DFT results

| Crystal | Symmetry | System | lab value | Method | Remark | Result |
|---|---|---|---|---|---|---|
| Cd₃SSe₂ | I4̄m2 | - | - | r2SCAN meta-GGA | - | bulk modulus K 55 GPa |
| Hf₂Se₃S | - | two-dimensional crystal, uniaxial Δa/a_0 = +0.8%, with a the shortest lattice vector | - | DFT (PBEsol) | - | calculated E_gap 0.51 eV |
| TaNb₂N₃ | P3̄m1 | 7.5 GPa | - | DFT (PBE) | - | electronic DOS in a window of about ±0.2 eV centered on the Fermi energy 0.443 states/eV per atom |
| Ga₆P₅As | P3m1 | - | - | HSE06@PBE | - | calculated minimum vertical band gap 2.117 eV |
| GeSi₃C₃Sn | Cm | +1% equibiaxial strain in (100), other strain components zero | - | DFT (PBE) | - | electronic DOS in a window of about ±0.2 eV centered on the Fermi energy 0.129 states/eV per atom; strain energy E_s 2.846 meV per atom; average of the two in-plane principal stresses (tension taken as positive) 3.318 GPa |
| Ca₂HfMnBi₄ | P4̄m2 | -0.75% (001) biaxial strain | - | DFT (PBEsol) | - | calculated E_gap 0.00 eV |
| CaMnSi | P4/nmm | ε = +1.5% along [001], all other strain components zero | - | DFT (PBE) | - | nearest-neighbor distance averaged over all atoms 2.604 angstrom; shortest Mn–X distance (X in the first shell) 2.394 angstrom; longest Mn–X distance (X = first-shell neighbor) 2.394 angstrom |
| MnVC₂ | P6̄m2 | ε = -3% along [0001], all other strain components zero | - | MACE-MPA-0 (machine-learned potential) | - | strain energy E_s 13.81 meV per atom; σ (uniaxial, tension positive) -17.72 GPa |
| wurtzite InAs | P6₃mc | - | InAs (F-43m): volume = 27.79 Å³/atom (diffraction) | revPBE+D3 | - | V/N 28.7 Å³/atom |
| YLu₃Ni₄Sb₄ | P4̄3m | 9 GPa | - | MACE-MPA-0 (machine-learned potential) | without LO-TO splitting | highest-frequency Γ mode without LO–TO splitting 240 cm⁻¹ |
| Ag₂CuSn | Pm | uniaxial strain ∥ [010]: +1.2% | - | DFT (PBE) | - | V/N 17.9 Å³/atom |
| Zr3MoN4 | Cmmm | +1.5% uniaxial strain along [010], other dimensions held | - | DFT-LDA | - | electronic DOS in a window of about ±0.2 eV centered on the Fermi energy 0.311 states/eV per atom |
| NiAg₂Cu₄ | I4mm | -3% (001) biaxial strain | - | EAM (force field) | - | V/N 13.4 Å³/atom |
| SiGe2N4 | P21/m | +0.5% biaxial strain in the (001) plane | - | HSE06@PBE | - | calculated E_gap 4.36 eV |
| KLaSn₂O₆ | P4/mmm | ε = +2% along [001], all other strain components zero | - | PBE+D3(BJ) | - | calculated E_gap 1.27 eV |
| hcp Co | P6₃/mmc | +3.6% (0001) biaxial strain | unstrained Co (P63/mmc): ordered moment = 1.71 μB (powder, for Co) | DFT (PBEsol) | - | electronic DOS in a window of about ±0.2 eV centered on the Fermi energy 0.882 states/eV per atom; spin polarization near E_F -62.81 %; largest on-site spin moment 1.618 μB; strain energy E_s 37.91 meV per atom; average of the two in-plane principal stresses (tension taken as positive) 15.30 GPa |
| MgVPCl | P4/mmm | -1.5% (001) biaxial strain | - | DFT (PBEsol) | doubtful | electronic DOS in a window of about ±0.4 eV centered on the Fermi energy 0.666 states/eV per atom |
| WSe₂ | - | two-dimensional crystal, using the TiSe₂ cell parameters | - | HSE06 hybrid DFT | doubtful: this k-mesh is coarse for a metal | electron work function 4.50 eV |
| GaAl2P3 | P3m1 | on the lattice of InAl2P3 | - | DFT (PBEsol) | - | nearest-neighbor distance averaged over all atoms 2.426 angstrom; average of the 4 shortest interatomic distances from the Ga site 2.426 angstrom |
| RbTaO₃ | R3m | - | - | DFT-LDA | - | energy per atom referenced to the Amm2 structure 0.01 meV per atom |
| Cs₄As₃Cl₃ | Cm | -1% (001) biaxial strain | - | HSE06@PBE | - | calculated minimum vertical band gap 1.036 eV |
| KP₂ | Fd3̄m | - | - | DFT (PBE) | doubtful | electronic DOS in a window of about ±0.2 eV centered on the Fermi energy 0.826 states/eV per atom |
| KPb₂ | Fd3̄m | - | - | r2SCAN meta-GGA | - | formation energy from the elements -0.24 eV/atom |
| Sn5MgO6 | P4mm | +1.5% biaxial strain in the (001) plane | - | DFT-LDA | - | V/N 16.9 Å³/atom |
| Li2TaNbO6 | C2 | +1.5% uniaxial strain along [010] | - | DFT (PBE) | - | a-axis lattice constant 5.074 angstrom; cell parameter along the b axis 9.869 angstrom; length of lattice vector c 5.144 angstrom; ρ 5.018 g/cm^3; nearest-neighbor distance averaged over all atoms 1.981 angstrom; shortest Li–X distance (X in the first shell) 2.048 angstrom |
| Al2PAs | P-4m2 | +3% shear strain between [001] and [110] | - | DFT (PBE) | without LO-TO splitting | highest-frequency Γ mode without LO–TO splitting 431 cm⁻¹ |
| AgSi₃ | P6̄m2 | - | - | DFT (PBE) | - | V/N 15.7 Å³/atom |
| cubic perovskite SrRuO₃ | - | - | SrRuO3 (Pnma): net moment = 0.324 μB/atom (roughly, extrapolated to 0 K, by SQUID magnetometry, on a single crystal) | HSE06+D3(BJ)-ATM | doubtful | net magnetic moment μ 0.40 Bohr magnetons per atom |
| anatase (TiO₂) | - | +3% (001) biaxial strain | unstrained TiO2 (anatase, I41/amd): band gap = 3.2 eV | HSE06 hybrid DFT | - | calculated E_gap 3.39 eV |
| CdZnO₂ | P6₃mc | - | - | DFT (PBE) | - | V/N 14.6 Å³/atom |
| GeSi₃C₄ | P3m1 | - | - | HSE06@PBE | - | calculated E_gap 2.91 eV |
| PbSnSe₂Te | - | two-dimensional crystal | - | r2SCAN meta-GGA | doubtful: it includes the strain energy of another functional's geometry | formation energy from the elements -0.31 eV/atom |